First-principles data

crystal & space group & case & functional & remark & result & experiment \\
\hline
ordered Sn0.75Ge0.25O2 & P2, no. 3 & - & revPBE & doubtful & hole conductivity effective mass (directional harmonic mean) 2.522 mₑ & - \\
Co4AlLiSe8 & F-43m, no. 216 & - & DFT-LDA & - & ΔH_f -0.4 eV/atom & - \\
delta3-molybdenum mononitride & - & biaxial ε_∥ = -0.5%, (0001) plane & PET-OMAD-S (machine-learned potential) & - & cell volume per atom 10 Å^3/atom & unstrained MoN (P63mc): volume 10.01 Å³/atom (diffraction) \\
rock-salt barium selenide & Fm-3m, no. 225 & - & AM05 & without LO-TO splitting & highest phonon wavenumber at q = 0 (without LO–TO splitting) 102 cm^-1 & highest zone-centre phonon 100 cm⁻¹ (infrared reflection TO mode) \\
MgTi11Si8 & P4/m & +1.6% biaxial strain in the (001) plane & PET-MAD-S 1.6 (machine-learned potential) & - & strain energy 6.065 meV atom⁻¹; mean in-plane stress (negative in compression) 3.884 GPa & - \\
BiSb3Se3Te3 & R3m & - & PBE0 & - & calculated min. direct gap 0.932 eV & - \\
ordered NaCl0.6I0.4 & C2/m, no. 12 & biaxial ε_∥ = -0.5%, (001) plane & DFT (PBE) & - & cell volume per atom 28 Å^3/atom & - \\
rock-salt CaO & Fm-3m & - & MACE-MPA-0 (machine-learned potential) & - & bulk modulus B 107 GPa & bulk modulus 105.9 GPa (rocksalt) \\
Y2ScInN4 & C2/m & +1% biaxial strain in the (100) plane & DFT (PBE) & - & static dielectric constant ε_0 61 & - \\
Ru5Eu2Ge9 & I4/mmm, no. 139 & - & PBE+U & - & ΔH_f -0.2 eV/atom & - \\
Na2MnV2O7 & P-421m & - & PBE+U & - & ΔH_f -2.3 eV/atom & - \\
ordered MoS0.5Se1.5 & - & 2D slab, +1% uniaxial strain along the shortest lattice vector & GFN1-xTB (tight binding) & - & lowest zone-center optical phonon frequency (negative if imaginary) 90.64 cm^-1 & - \\
wurtzite cadmium oxide & - & - & PBE+SOC & without LO-TO splitting & highest phonon wavenumber at q = 0 (without LO–TO splitting) 430 cm^-1 & CdO (rocksalt, Fm-3m): highest zone-centre phonon 262 cm⁻¹ (infrared measurements) \\
ordered Hf0.5Zr0.5Si0.5Ge0.5O4 & Cm, no. 8 & - & HSE06+D3(BJ) & - & calculated min. direct gap 5.458 eV & - \\
CsPbBr3 (cesium lead bromide) & I4/mcm, no. 140 & - & PBE0@PBE & - & calculated min. direct gap 2.745 eV & - \\
ZrTi2PdSi4 & Pm & - & PET-OMat-S (machine-learned potential) & - & ΔH_f -0.6 eV/atom & - \\